Simulation summary

When Y2AlSi2 (No. 71) (+1.5% strain applied along the [010] axis) is calculated with PBEsol, the average volume per atom is 20 A^3/atom. As measured, unstrained Y2AlSi2 (Immm) has a volume of 20.17 Å³/atom (diffraction).
When GaAl3O6 (No. 8) (+1.6% strain applied along the [001] axis) is calculated with PBEsol, the calculated energy band gap is 3.7 eV. Experiment gives GaAl3O6 (alloy, R-3c) a band gap of 7.88 eV (film, XPS energy-loss onset).
When MoFe2Al (No. 139) (-4.5% (001) biaxial strain, out-of-plane dimension fixed) is calculated with EAM (force field) (remark: doubtful), the energy difference ΔE with respect to the unstrained lattice is 63.63 meV per atom and the direction-averaged in-plane stress σip (positive for tension) is -18.55 GPa.
We ran PBEsol on NaLaScNbO6 (No. 12) (+3% [100] uniaxial strain, lateral dimensions fixed) and found that its energy difference ΔE with respect to the unstrained lattice is 8.411 meV per atom and its applied uniaxial stress (σ > 0 for tension) is 7.240 GPa.